Relaxed structures from a DFT study of Co on Pb's site in PbZrO3 (Pbam)

They can include metastable forms and reference structures, such as a clean host or a free molecule. Learned potentials proposed many of the starting structures, and made any amorphous part.

A periodic cell (CoO48Pb15Zr16, charge +2, atomic moments summing to 2.9 μB), relaxed in r2SCAN with forces of up to 0.23 eV/Å left:
80
Lattice="-5.9157 0 8.2202 5.9157 0 8.2202 0 11.8259 0" pbc="T T T"
O -0.102 8.877 1.742
O 0.317 2.647 1.753
Zr -1.409 7.335 2.069
O -0.099 5.753 2.163
O -0.104 11.709 2.412
O -1.246 1.882 4.096
O 1.448 4.026 4.082
Pb -1.629 4.407 4.083
Pb 1.831 7.485 4.074
O -1.645 7.677 4.109
O 1.338 9.98 4.115
Pb -1.166 10.347 4.184
Pb 1.202 1.433 4.251
O 2.884 5.934 5.842
O -0.042 11.788 5.791
O -2.943 0.03 5.919
O -3.061 5.982 5.884
O 2.884 0.076 6.021
Zr 4.372 1.413 6.085
Zr 1.45 4.445 6.126
Zr -4.378 4.486 6.091
O -0.135 5.761 6.058
Zr -1.561 1.496 6.189
Zr -1.419 7.372 6.185
Zr 1.541 10.339 6.173
Zr -4.367 10.45 6.156
O 3.212 3.115 6.286
O -2.638 3.222 6.291
O 0.246 2.749 6.397
O -3.092 8.781 6.367
O 2.837 8.777 6.425
O -0.136 8.957 6.4
O -1.203 1.173 8.217
O 4.9 1.432 8.216
Pb 1.252 1.527 8.216
Co -5.553 2.612 8.216
O -4.542 4.117 8.217
Pb -1.394 4.426 8.225
Pb 4.071 4.547 8.215
O 1.683 4.662 8.216
O -1.721 7.027 8.217
O 4.126 7.036 8.217
Pb 1.772 7.485 8.222
Pb -4.212 7.719 8.218
Pb 4.807 10.186 8.221
Pb -1.192 10.309 8.218
O -4.621 10.48 8.218
O 1.179 10.681 8.217
O 0.249 2.747 10.038
O 2.842 8.783 10.006
O -0.133 8.953 10.033
O -2.634 3.228 10.136
O -3.089 8.783 10.067
Zr -1.561 1.497 10.245
O 3.214 3.119 10.152
Zr -1.419 7.373 10.249
Zr 4.373 1.414 10.347
Zr 1.451 4.446 10.306
Zr -4.379 4.485 10.343
Zr 1.542 10.34 10.262
Zr -4.366 10.45 10.281
O 2.884 0.078 10.408
O -0.143 5.754 10.371
O -2.947 0.036 10.518
O 2.877 5.942 10.588
O -3.064 5.983 10.554
O -0.044 11.787 10.643
Pb 1.2 1.438 12.18
O -1.246 1.883 12.337
O -1.644 7.674 12.324
O 1.339 9.981 12.319
Pb -1.164 10.348 12.253
O 1.446 4.029 12.351
Pb -1.627 4.415 12.357
Pb 1.832 7.488 12.37
O -0.104 11.709 14.021
O -0.098 5.755 14.271
Zr -1.409 7.337 14.367
O 0.315 2.648 14.68
O -0.102 8.877 14.692

A periodic cell (CoO48Pb15Zr16, charge +5, atomic moments summing to 1.9 μB), relaxed in r2SCAN with forces of up to 0.14 eV/Å left:
80
Lattice="-5.9157 0 8.2202 5.9157 0 8.2202 0 11.8259 0" pbc="T T T"
O 0.342 2.534 1.337
O 0.167 8.676 1.434
Zr -1.383 7.306 2.052
Zr 1.478 10.457 2.136
O -0.237 5.619 2.234
O -0.2 11.601 2.466
O 1.407 4.113 4.027
Pb -1.578 4.412 4.029
O -1.276 1.875 4.118
Pb 1.761 7.323 4.132
O -1.646 7.726 4.09
O 1.517 9.973 4.07
Pb 1.184 1.465 4.332
Pb -1.358 10.412 4.297
O -3.095 6.036 5.793
O 2.823 6.051 5.843
O -0.038 11.777 5.791
O -2.905 11.775 5.943
O 2.802 0.148 5.975
Zr 4.331 1.406 6.051
Zr 1.466 4.42 6.131
O -0.107 5.802 6.098
Zr -1.587 1.516 6.217
O 3.258 3.17 6.215
Zr -4.372 4.505 6.194
Zr -1.405 7.36 6.153
Zr 1.514 10.314 6.179
O 0.257 2.727 6.324
O -0.107 8.942 6.361
O -2.754 3.189 6.486
O 3.058 8.945 6.559
O -3.088 8.85 6.689
O 4.709 1.021 8.211
O -1.165 1.167 8.218
Co -5.37 1.437 8.185
Pb 1.243 1.454 8.214
Pb 4.276 4.408 8.218
Pb -1.447 4.492 8.217
O 1.755 4.655 8.215
O -4.326 5.429 8.217
O 4.146 6.904 8.214
O -1.817 6.976 8.219
Pb 1.814 7.305 8.236
Pb -4.133 7.639 8.216
Pb 4.506 10.067 8.219
Pb -1.273 10.293 8.217
O 1.249 10.719 8.217
O -4.701 11.657 8.256
O -3.092 8.847 9.748
O -2.748 3.193 9.946
O 3.055 8.943 9.872
O 0.261 2.725 10.11
O -0.104 8.938 10.072
Zr -1.587 1.519 10.218
O 3.267 3.17 10.216
Zr -4.368 4.502 10.24
Zr 1.47 4.417 10.301
O -0.108 5.8 10.336
Zr -1.405 7.359 10.283
Zr 1.515 10.318 10.255
Zr 4.343 1.4 10.377
O 2.808 0.146 10.453
O -2.895 11.769 10.509
O -3.097 6.033 10.647
O 2.807 6.069 10.566
O -0.033 11.777 10.647
Pb 1.19 1.467 12.097
Pb -1.36 10.418 12.142
O -1.273 1.871 12.314
Pb 1.76 7.315 12.306
O -1.65 7.739 12.341
O 1.425 4.125 12.401
Pb -1.579 4.425 12.415
O 1.515 9.976 12.369
O -0.189 11.615 13.996
O -0.231 5.632 14.186
Zr 1.48 10.452 14.296
Zr -1.389 7.311 14.383
O 0.169 8.676 15.005
O 0.315 2.585 15.085

A periodic cell (CoO48Pb15Zr16, charge +5, atomic moments summing to 3.8 μB), relaxed in r2SCAN with forces of up to 0.11 eV/Å left:
80
Lattice="-5.9157 0 8.2202 5.9157 0 8.2202 0 11.8259 0" pbc="T T T"
O 0.166 8.671 1.421
O 0.42 2.498 1.452
Zr -1.389 7.306 2.054
Zr 1.484 10.474 2.079
O -0.226 5.641 2.251
O -0.225 11.584 2.458
O 1.422 4.114 4.042
O -1.276 1.885 4.118
Pb -1.579 4.4 4.062
Pb 1.748 7.331 4.102
O -1.649 7.754 4.092
O 1.495 9.978 4.053
Pb 1.183 1.482 4.298
Pb -1.353 10.421 4.287
O -3.104 6.043 5.793
O 2.802 6.081 5.847
O -0.049 11.769 5.779
O 2.79 0.158 5.924
O -2.908 11.79 5.926
Zr 4.331 1.406 6.072
Zr 1.467 4.425 6.139
O -0.125 5.79 6.089
Zr -1.578 1.521 6.212
O 3.276 3.188 6.226
Zr -4.391 4.48 6.189
Zr -1.407 7.361 6.153
Zr 1.528 10.324 6.152
O 0.268 2.726 6.33
O -0.09 8.932 6.369
O -2.72 3.217 6.457
O 3.087 8.978 6.558
O -3.089 8.851 6.683
O 4.594 1.034 8.217
O -1.169 1.152 8.217
Co -5.396 1.423 8.217
Pb 1.25 1.453 8.216
Pb 4.259 4.415 8.216
Pb -1.461 4.501 8.22
O 1.775 4.679 8.216
O -4.321 5.401 8.218
O 4.139 6.904 8.216
O -1.819 6.981 8.218
Pb 1.805 7.323 8.242
Pb -4.127 7.622 8.213
Pb 4.546 10.069 8.215
Pb -1.222 10.288 8.217
O 1.25 10.73 8.216
O -4.749 11.493 8.219
O -3.097 8.839 9.76
O 3.078 8.974 9.867
O -2.728 3.208 9.96
O 0.265 2.731 10.103
O -0.085 8.926 10.057
Zr -1.581 1.522 10.222
O 3.27 3.184 10.206
Zr -4.386 4.479 10.248
Zr 1.469 4.421 10.299
O -0.116 5.797 10.338
Zr -1.406 7.359 10.287
Zr 1.526 10.327 10.281
Zr 4.331 1.405 10.362
O 2.795 0.153 10.51
O -2.906 11.788 10.509
O -3.096 6.03 10.649
O 2.794 6.099 10.563
O -0.046 11.769 10.653
Pb 1.186 1.481 12.134
Pb -1.356 10.422 12.153
O -1.277 1.88 12.317
Pb 1.753 7.331 12.328
O -1.643 7.756 12.342
O 1.434 4.132 12.392
Pb -1.586 4.408 12.393
O 1.495 9.975 12.382
O -0.232 11.576 13.986
O -0.234 5.629 14.186
Zr -1.396 7.302 14.38
Zr 1.485 10.473 14.358
O 0.42 2.502 14.979
O 0.171 8.659 15.011

A periodic cell (CoO48Pb15Zr16, charge +4, atomic moments summing to 2.9 μB), relaxed in r2SCAN with forces of up to 0.17 eV/Å left:
80
Lattice="-5.9157 0 8.2202 5.9157 0 8.2202 0 11.8259 0" pbc="T T T"
O 0.281 2.701 1.669
O -0.267 9.113 1.883
Zr -1.421 7.359 2.035
O 0.266 0.25 2.165
O 0.038 5.889 2.214
Pb 1.851 7.449 4.031
O 1.288 10.046 4.048
O -1.085 1.855 4.097
O 1.573 3.718 4.104
O -1.592 7.751 4.095
Pb -1.223 10.235 4.119
Pb -1.775 4.441 4.173
Pb 1.07 1.636 4.667
O 2.595 0.434 5.716
O 2.861 5.97 5.69
O -0.067 0.023 5.759
O -3.021 5.986 5.843
O -3.06 0.098 5.887
O -0.123 5.775 6.11
Zr -1.421 7.4 6.127
Zr 1.514 10.351 6.103
Zr -1.637 1.451 6.244
Zr 4.459 1.519 6.211
O -2.668 3.203 6.249
Zr 1.497 4.527 6.218
Zr -4.385 10.388 6.154
O 3.286 3.265 6.322
O -3.056 8.809 6.339
O 2.883 8.881 6.323
O -0.126 9.03 6.341
O 0.322 2.746 6.415
Pb -4.152 7.488 8.047
Pb -1.64 4.556 8.06
Pb 4.733 10.304 8.1
O -1.17 1.137 8.177
O 4.324 1.137 8.204
Pb 1.31 1.487 8.242
O 1.839 4.741 8.219
O -4.094 4.784 8.234
O -1.783 7.02 8.194
O 4.148 7.041 8.196
Pb -1.128 10.303 8.246
O -4.705 10.431 8.18
O 1.276 10.723 8.169
Pb 4.223 4.417 8.257
Pb 1.735 7.481 8.289
O -3.114 2.693 9.907
O -0.118 8.93 9.93
Co -4.385 1.466 10.018
O 0.122 2.886 10.021
O 2.773 8.707 10.046
O 3.167 3.088 10.137
O -3.13 8.675 10.058
O -3.151 0.175 10.241
Zr 4.323 1.454 10.226
Zr -4.419 4.528 10.246
Zr -4.406 10.216 10.206
Zr -1.348 1.472 10.276
Zr 1.459 4.457 10.303
O 0.084 5.954 10.344
Zr -1.376 7.35 10.254
Zr 1.567 10.351 10.273
O -0.084 11.721 10.483
O 3.054 11.746 10.523
O 2.984 5.932 10.614
O -2.89 5.759 10.676
O -1.33 1.804 12.283
O 1.617 4.111 12.337
Pb 1.776 7.371 12.303
O -1.611 7.717 12.286
O 1.26 9.999 12.296
Pb -1.121 10.293 12.346
Pb 1.197 1.583 12.522
Pb -1.581 4.406 12.548
O -0.19 11.693 14.092
O -0.114 5.784 14.244
O 0.206 2.777 14.404
Zr 1.431 4.423 14.432
Zr -1.424 7.382 14.362
O -0.113 8.902 14.528

A periodic cell (CoO48Pb15Zr16, charge +1, atomic moments summing to 3.8 μB), relaxed in r2SCAN with forces of up to 0.27 eV/Å left:
80
Lattice="-5.9157 0 8.2202 5.9157 0 8.2202 0 11.8259 0" pbc="T T T"
O -0.182 8.984 1.83
Zr -1.409 7.351 2.039
Zr 1.465 4.394 2.12
O -0.049 5.802 2.212
O 0.369 2.547 2.309
O -0.063 11.802 2.502
Co 0.453 1.328 3.791
Pb -1.808 4.503 4.047
O -1.494 1.803 4.079
O -1.617 7.758 4.107
O 1.313 9.933 4.104
Pb -1.19 10.187 4.106
O 1.702 4.122 4.166
Pb 1.797 7.343 4.172
O 0.353 0.425 5.38
O -2.881 5.868 5.821
O 3.033 5.89 5.857
O 0.121 6.048 6.025
Zr 4.385 1.484 6.141
Zr 1.587 10.389 6.116
O -2.783 11.721 6.118
O 3.144 11.691 6.121
Zr -1.515 1.526 6.17
Zr 1.415 4.433 6.162
Zr -1.407 7.391 6.182
Zr -4.343 10.376 6.164
O -0.299 9.181 6.281
O -3.198 8.678 6.381
O 2.729 8.736 6.366
O -2.839 2.993 6.455
O 3.102 3.058 6.452
O 0.032 2.988 6.55
Pb 4.153 4.431 8.146
O 1.106 10.699 8.146
O -1.135 1.056 8.198
O 4.812 1.236 8.232
Pb -4.656 1.453 8.158
Pb 1.212 1.556 8.223
Pb -1.739 4.383 8.231
O 1.811 4.831 8.229
O -1.763 7.099 8.218
O 4.145 7.093 8.215
Pb -4.163 7.404 8.235
Pb 1.748 7.423 8.215
Pb -1.29 10.312 8.241
Pb 4.697 10.283 8.191
O -4.744 10.719 8.231
O -4.208 4.689 8.254
O 0.208 2.811 10.018
O -2.722 3.098 10.018
O 3.176 3.134 10.005
O -3.145 8.735 10.028
O 2.785 8.748 10.045
O -0.18 8.986 10.057
Zr 4.249 1.443 10.19
Zr 1.483 10.329 10.231
O 2.867 0.033 10.278
Zr -1.551 1.434 10.278
Zr 1.416 4.47 10.278
Zr -1.433 7.38 10.29
Zr -4.377 10.332 10.298
O -3.001 0.011 10.384
O -0.022 5.899 10.405
O -2.974 5.883 10.632
O 2.958 5.926 10.671
O -0.019 11.814 10.65
Pb 1.144 1.478 12.3
O -1.324 1.819 12.322
O 1.651 4.08 12.326
Pb -1.804 4.434 12.333
O -1.629 7.744 12.335
O 1.378 10.027 12.325
Pb 1.819 7.411 12.358
Pb -1.119 10.366 12.39
O 0.105 0.07 14.047
O 0.076 5.976 14.256
Zr 1.432 4.44 14.392
Zr -1.397 7.377 14.37
O 0.156 2.857 14.573
O -0.211 9.065 14.593

A periodic cell (CoO48Pb15Zr16, charge +3), relaxed in r2SCAN with forces of up to 0.12 eV/Å left:
80
Lattice="-5.9157 0 8.2202 5.9157 0 8.2202 0 11.8259 0" pbc="T T T"
Zr -1.439 7.374 2.017
O -0.251 9.128 1.986
Zr 1.435 4.359 2.122
O 0.341 2.475 2.246
O -0.03 5.866 2.259
O -0.154 11.771 2.737
Co 0.351 1.271 3.772
O -1.337 1.823 4.062
Pb -1.777 4.509 4.071
Pb 1.777 7.23 4.144
O -1.672 8.03 4.113
O 1.398 9.872 4.109
O 1.686 4.151 4.152
Pb -0.856 10.091 4.177
O 0.149 0.21 5.279
O -2.871 5.911 5.746
O 3.02 5.899 5.875
O 0.059 6.011 5.961
O -2.737 11.651 6.035
Zr 4.4 1.506 6.137
O 3.115 11.746 6.122
Zr -1.53 1.493 6.2
Zr 1.399 4.414 6.167
Zr -1.464 7.36 6.215
O -0.318 9.221 6.212
Zr -4.329 10.354 6.161
Zr 1.66 10.388 6.153
O -2.835 2.988 6.384
O 3.121 3.084 6.428
O -3.224 8.651 6.444
O 2.778 8.761 6.427
O 0.104 2.864 6.477
Pb -4.658 1.466 8.14
Pb 4.154 4.486 8.078
Pb 4.677 10.307 8.144
O 1.1 10.69 8.139
O -1.175 1.056 8.206
O 4.816 1.181 8.24
O -4.179 4.7 8.247
O 1.804 4.844 8.228
O -1.746 7.07 8.213
O 4.184 7.113 8.232
Pb -4.195 7.335 8.224
Pb 1.725 7.418 8.209
Pb -1.272 10.318 8.242
Pb 1.194 1.562 8.263
Pb -1.75 4.369 8.282
O -4.754 10.733 8.261
O 0.168 2.859 9.991
O -2.737 3.109 10.037
O 3.142 3.142 10.009
O -3.122 8.735 9.991
O 2.733 8.715 9.998
O -0.197 9.008 10.079
Zr 4.228 1.499 10.155
Zr 1.507 10.336 10.235
O 2.902 0.017 10.29
Zr -1.565 1.443 10.303
Zr 1.41 4.468 10.288
Zr -1.421 7.376 10.296
Zr -4.293 10.294 10.262
O -3.04 0.043 10.432
O 0.025 5.947 10.396
O -0.011 0.011 10.629
O -2.976 5.878 10.606
O 3.001 5.969 10.736
Pb 1.16 1.448 12.306
O -1.292 1.835 12.326
O 1.632 4.096 12.32
Pb -1.798 4.418 12.338
Pb 1.732 7.448 12.319
O -1.626 7.736 12.331
O 1.368 10.029 12.322
Pb -1.107 10.34 12.363
O 0.129 0.091 14.062
O 0.085 5.992 14.291
Zr 1.426 4.437 14.369
Zr -1.397 7.393 14.359
O 0.143 2.887 14.607
O -0.203 9.076 14.579

A periodic cell (CoO48Pb15Zr16, charge +3, atomic moments summing to 1.9 μB), relaxed in r2SCAN with forces of up to 0.18 eV/Å left:
80
Lattice="-5.9157 0 8.2202 5.9157 0 8.2202 0 11.8259 0" pbc="T T T"
O -0.178 9.002 1.847
Zr -1.403 7.363 2.039
Zr 1.488 4.408 2.124
O -0.079 5.761 2.24
O 0.387 2.488 2.349
O -0.053 0.014 2.585
Co 0.387 1.385 3.752
Pb -1.802 4.525 4.013
O -1.453 1.907 4.092
O -1.605 7.76 4.111
O 1.31 9.915 4.118
Pb -1.189 10.144 4.133
O 1.705 4.092 4.167
Pb 1.77 7.326 4.202
O 0.392 0.503 5.256
O -2.835 5.837 5.804
O 3.063 5.867 5.855
O 0.158 6.072 6.021
Zr 4.362 1.48 6.135
Zr 1.618 10.342 6.122
O -2.734 11.687 6.104
O 3.17 11.651 6.107
Zr -1.545 1.553 6.183
Zr 1.41 4.416 6.167
Zr -1.393 7.385 6.189
Zr -4.332 10.364 6.156
O -0.308 9.202 6.28
O -3.205 8.653 6.368
O 2.726 8.708 6.377
O -2.903 2.954 6.48
O 3.07 3.036 6.458
O 0 3.002 6.562
Pb -4.684 1.392 8.017
Pb 4.162 4.43 8.1
O 1.105 10.72 8.139
O -1.146 1.052 8.189
O 4.775 1.22 8.247
Pb 1.197 1.542 8.245
Pb -1.746 4.392 8.239
O 1.812 4.841 8.234
O -1.768 7.058 8.217
O 4.169 7.088 8.216
Pb -4.173 7.401 8.23
Pb 1.749 7.396 8.229
Pb -1.287 10.318 8.229
Pb 4.691 10.253 8.172
O -4.739 10.69 8.24
O -4.186 4.74 8.259
O 0.23 2.79 10.024
O -2.701 3.13 10.035
O 3.198 3.162 10.014
O -3.114 8.751 10.022
O 2.808 8.76 10.043
O -0.174 8.979 10.058
Zr 4.216 1.452 10.171
Zr 1.484 10.315 10.22
O 2.831 0.066 10.315
Zr -1.578 1.421 10.273
Zr 1.407 4.466 10.275
Zr -1.436 7.376 10.291
Zr -4.351 10.31 10.307
O -2.996 0.002 10.401
O -0.042 5.878 10.401
O -3.002 5.896 10.641
O -0.026 11.815 10.633
O 2.945 5.942 10.681
Pb 1.13 1.469 12.245
O -1.314 1.811 12.323
O 1.659 4.08 12.326
Pb -1.776 4.383 12.339
O -1.626 7.764 12.333
O 1.354 10.055 12.324
Pb 1.792 7.418 12.386
Pb -1.137 10.284 12.356
O 0.2 0.177 14.151
O 0.138 6.037 14.25
Zr 1.42 4.435 14.39
Zr -1.389 7.367 14.367
O 0.068 2.948 14.611
O -0.242 9.113 14.561

A periodic cell (CoO48Pb15Zr16, charge +3, atomic moments summing to 3.7 μB), relaxed in r2SCAN with forces of up to 0.13 eV/Å left:
80
Lattice="-5.9157 0 8.2202 5.9157 0 8.2202 0 11.8259 0" pbc="T T T"
O -0.191 9.017 1.873
Zr -1.41 7.369 2.039
Zr 1.478 4.403 2.118
O 0.359 2.516 2.32
O -0.089 5.756 2.268
O -0.028 0.05 2.593
Co 0.403 1.423 3.75
Pb -1.828 4.536 4
O -1.446 1.949 4.096
O -1.609 7.76 4.115
O 1.308 9.936 4.121
Pb -1.182 10.138 4.111
O 1.691 4.046 4.168
Pb 1.767 7.329 4.201
O 0.416 0.555 5.248
O -2.822 5.824 5.798
O 3.063 5.856 5.848
O 0.161 6.072 6.013
Zr 4.359 1.474 6.13
Zr 1.625 10.336 6.123
O 3.173 11.646 6.112
O -2.73 11.69 6.1
Zr -1.545 1.559 6.186
Zr 1.409 4.412 6.166
Zr -1.387 7.386 6.189
Zr -4.331 10.367 6.16
O -0.306 9.201 6.281
O -3.211 8.643 6.36
O 2.727 8.703 6.377
O -2.91 2.949 6.491
O 3.063 3.028 6.47
O -0.011 3.015 6.583
Pb -4.689 1.39 8.017
Pb 4.159 4.426 8.095
O 1.11 10.709 8.142
O -1.139 1.042 8.181
O 4.766 1.218 8.244
Pb 1.203 1.548 8.244
Pb -1.742 4.396 8.242
O 1.809 4.841 8.234
O -1.774 7.06 8.216
O 4.173 7.091 8.218
Pb -4.179 7.41 8.223
Pb 1.743 7.39 8.233
Pb -1.286 10.321 8.24
Pb 4.696 10.255 8.158
O -4.74 10.674 8.245
O -4.195 4.74 8.261
O 0.217 2.798 10.013
O -2.702 3.127 10.04
O 3.184 3.153 10.013
O -3.124 8.743 10.028
O 2.802 8.749 10.051
O -0.174 8.977 10.065
Zr 4.226 1.457 10.167
Zr 1.492 10.321 10.22
O 2.863 0.045 10.331
Zr -1.565 1.419 10.27
Zr 1.396 4.462 10.272
Zr -1.442 7.379 10.293
Zr -4.345 10.319 10.308
O -0.055 5.87 10.394
O -2.97 11.811 10.382
O -0.009 11.82 10.622
O -3.007 5.886 10.658
O 2.946 5.936 10.679
Pb 1.144 1.449 12.25
O -1.318 1.8 12.322
O 1.669 4.079 12.325
Pb -1.79 4.373 12.32
O -1.625 7.762 12.333
O 1.355 10.061 12.329
Pb 1.791 7.423 12.391
Pb -1.139 10.282 12.35
O 0.2 0.174 14.169
O 0.151 6.041 14.256
Zr 1.416 4.428 14.389
Zr -1.389 7.36 14.365
O 0.063 2.949 14.611
O -0.239 9.104 14.552

A periodic cell (CoO48Pb15Zr16, charge -1), relaxed in r2SCAN with forces of up to 0.19 eV/Å left:
80
Lattice="-5.9157 0 8.2202 5.9157 0 8.2202 0 11.8259 0" pbc="T T T"
O 0.027 3.022 1.613
Zr -1.378 7.417 2.042
O -0.205 9.09 1.955
Zr -1.472 1.488 2.069
Zr 1.428 4.411 2.064
O 0.217 0.226 2.19
O 0.101 6.003 2.175
Co 0.194 0.221 4.108
O -1.132 1.68 4.107
O 1.635 4.185 4.106
Pb -1.824 4.579 4.103
Pb 1.815 7.278 4.108
O -1.602 7.588 4.108
Pb -1.597 10.268 4.113
O 1.421 10.515 4.107
O -2.868 5.856 5.818
O 3.015 5.913 5.759
O 0.216 0.226 6.026
O 0.107 6.009 6.038
O -2.827 11.739 5.975
Zr -1.47 1.491 6.145
Zr 1.431 4.41 6.147
Zr 4.366 1.461 6.155
Zr -1.376 7.415 6.173
Zr -4.391 10.373 6.169
Zr 1.541 10.395 6.17
O 3.179 11.654 6.223
O -3.19 8.685 6.319
O 2.725 8.709 6.34
O -0.21 9.095 6.257
O -2.824 3.032 6.403
O 3.077 3.042 6.44
O 0.026 3.024 6.598
O -1.177 1.125 8.223
O 4.739 1.119 8.212
Pb 1.197 1.542 8.169
Pb -1.718 4.346 8.174
O -4.13 4.841 8.219
O 1.785 4.841 8.214
O -1.761 7.148 8.22
O 4.154 7.146 8.214
Pb -4.152 7.413 8.234
Pb 1.762 7.416 8.204
Pb 4.648 10.395 8.183
O -4.729 10.634 8.19
O 1.189 10.634 8.243
Pb -4.72 1.542 8.267
Pb 4.201 4.345 8.258
Pb -1.266 10.398 8.255
O 0.107 2.915 9.991
O -2.835 3.046 9.997
O 3.094 3.034 10.029
O -3.187 8.711 10.093
O 2.732 8.691 10.11
O -0.252 9.106 10.103
O -2.742 11.657 10.207
Zr -1.552 1.46 10.28
Zr 1.42 4.46 10.255
Zr -1.414 7.41 10.277
Zr -4.377 10.392 10.266
Zr 1.526 10.37 10.266
O 0.072 6.005 10.403
O 3.082 11.744 10.46
O 0.121 0.118 10.623
O 3.043 5.858 10.616
O -2.905 5.916 10.673
Pb 1.144 1.47 12.322
O -1.32 1.817 12.327
O 1.62 4.144 12.327
Pb -1.827 4.456 12.321
Pb 1.82 7.393 12.334
O -1.587 7.787 12.328
O 1.275 10.017 12.327
Pb -1.173 10.315 12.331
O 0.124 0.119 14.029
O 0.082 6.013 14.251
Zr 1.421 4.457 14.398
Zr -1.413 7.407 14.378
O -0.257 9.11 14.547
O 0.102 2.919 14.668

A periodic cell (CoO48Pb15Zr16, charge -1, atomic moments summing to 2 μB), relaxed in r2SCAN with forces of up to 0.21 eV/Å left:
80
Lattice="-5.9157 0 8.2202 5.9157 0 8.2202 0 11.8259 0" pbc="T T T"
O 0.012 3.015 1.633
Zr -1.382 7.394 2.04
O -0.238 9.108 1.996
Zr 1.42 4.411 2.07
O 0.217 0.224 2.224
O 0.112 6.014 2.208
Co 0.321 0.33 4.107
O -1.412 1.843 4.107
O 1.642 4.148 4.106
Pb -1.814 4.527 4.102
Pb 1.802 7.332 4.105
O -1.642 7.666 4.108
Pb -1.55 10.182 4.106
O 1.571 10.207 4.107
O -2.867 5.853 5.822
O 3.03 5.888 5.768
O 0.213 0.22 5.991
O 0.114 6.015 6.005
O -2.806 11.711 6.012
Zr -1.497 1.497 6.138
Zr 1.422 4.41 6.143
Zr 4.364 1.452 6.152
Zr -1.38 7.392 6.176
O -0.237 9.105 6.224
Zr -4.389 10.377 6.18
Zr 1.554 10.367 6.15
O 3.176 11.639 6.184
O -3.183 8.685 6.311
O 3.063 3.023 6.449
O 2.725 8.68 6.396
O -2.859 3.013 6.478
O 0.011 3.016 6.577
O -1.189 1.112 8.23
O 4.726 1.107 8.205
Pb -4.738 1.534 8.247
Pb 1.179 1.539 8.186
Pb -1.728 4.325 8.2
Pb 4.186 4.325 8.232
O -4.149 4.849 8.226
O 1.766 4.848 8.208
O -1.742 7.142 8.213
O 4.176 7.143 8.221
Pb -4.154 7.412 8.213
Pb 1.759 7.413 8.225
Pb -1.262 10.394 8.248
Pb 4.652 10.393 8.187
O -4.736 10.596 8.201
O 1.182 10.598 8.231
O 0.091 2.926 9.98
O -2.849 3.028 9.989
O 3.061 3.015 9.957
O -3.191 8.681 10.043
O 2.74 8.693 10.115
O -0.252 9.098 10.136
O -2.743 11.641 10.247
Zr -1.553 1.45 10.284
Zr 4.419 1.495 10.296
Zr 1.426 4.455 10.253
Zr -1.419 7.395 10.272
Zr -4.363 10.367 10.283
Zr 1.527 10.374 10.255
O 0.077 6.003 10.423
O 3.107 11.713 10.424
O 0.14 0.128 10.598
O 3.046 5.857 10.611
O -2.891 5.891 10.667
Pb 1.16 1.449 12.325
O -1.313 1.804 12.327
O 1.647 4.109 12.327
Pb -1.831 4.455 12.322
Pb 1.804 7.383 12.336
O -1.624 7.797 12.327
O 1.368 10.031 12.327
Pb -1.186 10.285 12.331
O 0.14 0.128 14.053
O 0.087 6.011 14.232
Zr 1.426 4.452 14.4
Zr -1.419 7.392 14.381
O -0.256 9.101 14.513
O 0.087 2.929 14.679

A periodic cell (CoO48Pb15Zr16, charge -3), relaxed in r2SCAN with forces of up to 0.10 eV/Å left:
80
Lattice="-5.9157 0 8.2202 5.9157 0 8.2202 0 11.8259 0" pbc="T T T"
O -0.002 3.017 1.623
Zr -1.489 1.507 2.091
Zr 1.402 4.42 2.073
Zr -1.397 7.4 2.053
O -0.204 9.084 2.073
O 0.21 0.26 2.211
O 0.072 5.99 2.173
Zr 1.489 10.448 2.265
Co 0.058 0.326 4.109
O -1.386 1.895 4.106
O 1.652 4.138 4.106
Pb -1.821 4.591 4.098
Pb 1.811 7.418 4.134
O -1.669 7.489 4.108
O 2.137 9.748 4.107
Pb -1.544 10.282 4.113
O 3.067 5.831 5.812
O -2.859 5.806 5.877
Zr 1.486 10.451 5.949
O 0.213 0.263 6.006
O 0.094 6.006 6.041
Zr -1.489 1.509 6.123
Zr 1.407 4.414 6.14
O -0.211 9.086 6.14
O 3.186 11.626 6.115
O -2.827 11.73 6.072
Zr 4.353 1.464 6.155
Zr -1.395 7.395 6.163
Zr -4.402 10.398 6.196
O -3.215 8.662 6.318
O 2.701 8.628 6.415
O -2.902 2.996 6.505
O 3.017 2.981 6.478
O -0.006 3.023 6.585
O -1.211 1.102 8.241
O 4.703 1.094 8.193
Pb -4.737 1.548 8.229
Pb 1.177 1.549 8.21
Pb -1.777 4.35 8.178
O -4.177 4.838 8.231
O 1.738 4.837 8.202
O -1.735 7.139 8.195
O 4.182 7.145 8.238
Pb 1.722 7.517 8.187
Pb -1.248 10.419 8.24
Pb 4.67 10.415 8.201
O -4.733 10.557 8.248
O 1.19 10.557 8.184
Pb 4.146 4.345 8.253
Pb -4.191 7.523 8.251
O 3.025 3.005 9.933
O 0.071 2.934 9.993
O -2.894 2.99 9.961
O -3.195 8.653 10
O 2.712 8.673 10.112
O -0.26 9.103 10.119
Zr 1.401 4.48 10.247
Zr -1.45 7.418 10.246
Zr 1.515 10.391 10.237
Zr -1.566 1.466 10.277
O -2.737 11.635 10.315
O 0.055 6.009 10.434
O 3.079 11.739 10.367
O 0.159 0.153 10.544
O -2.861 5.84 10.617
O 3.044 5.819 10.56
Pb 1.147 1.473 12.316
O -1.287 1.795 12.327
O 1.638 4.115 12.327
Pb -1.812 4.52 12.315
Pb 1.777 7.528 12.336
O -1.611 7.745 12.328
O 1.332 10.039 12.328
Pb -1.309 10.261 12.331
O 0.166 0.159 14.106
O 0.07 6.019 14.217
Zr 1.403 4.473 14.405
Zr -1.443 7.412 14.41
O -0.271 9.111 14.531
O 0.059 2.944 14.674
